ZrWO5 in I4mm, pressure: 10 GPa; DFT (LDA) (remark: doubtful); harmonic mean of the directional hole effective masses: 1.729 m₀
L12 NiPt3, -3.6% equibiaxial strain in (110); DFT-PBE (remark: doubtful); strain energy Es: 38.29 meV per atom; average in-plane stress (tensile positive): -10.22 GPa
GeTiO4 in Cmmm; DFT-PBE; atomic volume: 10.3 Å³ per atom
ordered GaTe0.25Se0.25S0.5, isolated sheet; DFT (LDA) (remark: doubtful); ionization energy: 5.34 eV
ordered Hf0.75Ti0.25Se2 in P-4m2; SCAN; calculated minimum direct band gap: 0.319 eV
ordered W0.5Mo0.5S1.5Se0.5, isolated sheet; hybrid DFT (HSE06) (remark: doubtful); ionization energy: 5.82 eV
CuAu-type Ga0.5In0.5P; DFT-PBEsol (remark: without LO-TO splitting); ω_max(Γ): 337 1/cm [measured: Ga0.5In0.5P (alloy, F-43m): highest zone-centre phonon = 372 cm⁻¹ (infrared transmission)]
Sr2MnO4 in I4/mmm, +2% uniaxial strain along [110], other dimensions held; DFT-PBEsol; harmonic mean of the directional hole effective masses: 1.983 m₀; maximum atom-resolved spin moment: 2.557 Bohr magnetons; strain energy Es: 3.631 meV per atom; uniaxial stress σ (positive in tension): 4.890 GPa [measured: unstrained Sr2MnO4 (K2NiF4 type, I4/mmm): ordered moment = 2.42 μB (for Mn, along c, neutron diffraction)]
TiNb2TaC4 in P2/m, ε_[010] = +2.4%, uniaxial; DFT (r2SCAN); d_max from Ti to its first coordination shell: 2.224 Å; mean transverse normal strain: -0.527 %
MgIn in P4/mmm, -2% equibiaxial strain in (110); revTPSS; average DOS within approximately ±0.2 eV of the Fermi level: 0.384 states/eV per atom; avg. Fermi velocity vF: 12.93 10⁵ m/s; average in-plane stress (tensile positive): -1.952 GPa
AgFeF4 in Cmmm, ε_[100] = -0.5%, uniaxial; MACE-MPA-0 (machine-learned potential); atomic volume: 15.3 Å³ per atom
Pb2CaMoO6 in Fm-3m; DFT-PBE; effective mass of electrons: 0.74 m₀